Crystal & Space group & Case & Method & Result & measured \\
\hline
ScInAlN3 & P3m1 & Pb substituting for In, 1 in 4 & DFT-LDA & lattice parameter a 3.116 angstrom; c 7.652 angstrom; average distance from the impurity site to the 6 nearest atoms 2.364 angstrom; relative change in mean atomic volume 2.425 % & - \\
SnTiPb$_2$O$_6$ & I4mm & point defect F$_{O}$ (next to 1 Sn), 16.7% F & GGA-PBE & lattice parameter a 5.566 angstrom; c 10.52 angstrom; average nearest-neighbor distance at the doped site 2.262 angstrom; relative change in mean atomic volume 9.305 % & - \\
MoWTa$_2$P$_4$ & Cm & point defect As$_{P}$ (next to 2 Mo and 4 Ta), 8.33% As & r²SCAN & lattice parameter a 8.669 angstrom; lattice parameter b 3.284 angstrom; c 8.647 angstrom; average distance from the impurity site to the 6 nearest atoms 2.552 angstrom; relative change in mean atomic volume 0.881 % & - \\
CeOs4P12 & Im-3 & As substituting for P, 1 in 24 & DFT-LDA & lattice parameter a 8.055 angstrom; average distance from the impurity site to the 4 nearest atoms 2.399 angstrom; relative change in mean atomic volume 0.727 % & - \\
Ag$_2$CsI$_3$ & Cmcm & - & GGA-PBEsol & lattice parameter a 11.32 angstrom; lattice parameter b 13.96 angstrom; c 5.851 angstrom & - \\
Cr$_2$HgS$_4$ & I4$_1$/amd & point defect Sb$_{Hg}$, 1 in 4 & GGA-PBEsol & lattice parameter a 7.231 angstrom; c 10.20 angstrom; average distance from the impurity site to the 4 nearest atoms 2.578 angstrom; relative change in mean atomic volume 1.520 % & - \\
ZnHf$_3$N & Cmcm & - & r²SCAN & lattice parameter a 3.315 angstrom; lattice parameter b 11.22 angstrom; c 8.764 angstrom & - \\
B2 RhFe & Pm-3m & - & GGA-PBE & lattice parameter a 3.006 angstrom; ρ$_{calc}$ 9.708 g/cm³; mean nearest-neighbour distance 2.603 angstrom; shortest interatomic contact 2.603 angstrom & a = 2.99 Å (CsCl-type, powder, 298 K, 52.0 at.% Rh, annealed, faint traces of fcc phase, X-ray diffraction) \\
Pd$_2$PtFe$_3$ & P4/mmm & - & GGA-PBE & lattice parameter a 2.716 angstrom; c 11.29 angstrom; ρ$_{calc}$ 11.46 g/cm³; mean nearest-neighbour distance 2.687 angstrom; shortest interatomic contact 2.685 angstrom & - \\
B-Nb$_2$O$_5$ & C2/c & - & GGA-PBE & lattice parameter a 12.88 angstrom; lattice parameter b 4.945 angstrom; c 5.641 angstrom & a = 12.73 Å (crystal structure determination, on the paper's own axes) \\
fluorite-type CoSi$_2$ & Fm-3m & point defect In$_{Si}$, 1 in 16 & GGA-PBEsol & lattice parameter a 5.371 angstrom; average distance from the impurity site to the 4 nearest atoms 2.440 angstrom; relative change in mean atomic volume 3.384 % & - \\
GaScYN$_3$ & P3m1 & - & GGA-PBEsol & lattice parameter a 3.233 angstrom; c 7.689 angstrom & - \\